Benchmark for KAuS5 (Ibam)

Volume
- calculated, PBE: 27.78 Å³/atom
- calculated, PET-OMat-S (machine-learned potential): 28 Å³/atom
- calculated, r2SCAN+rVV10: 24.28 Å³/atom
- calculated, r²SCAN: 25.62 Å³/atom
- expt.: 24.59 Å³/atom (diffraction)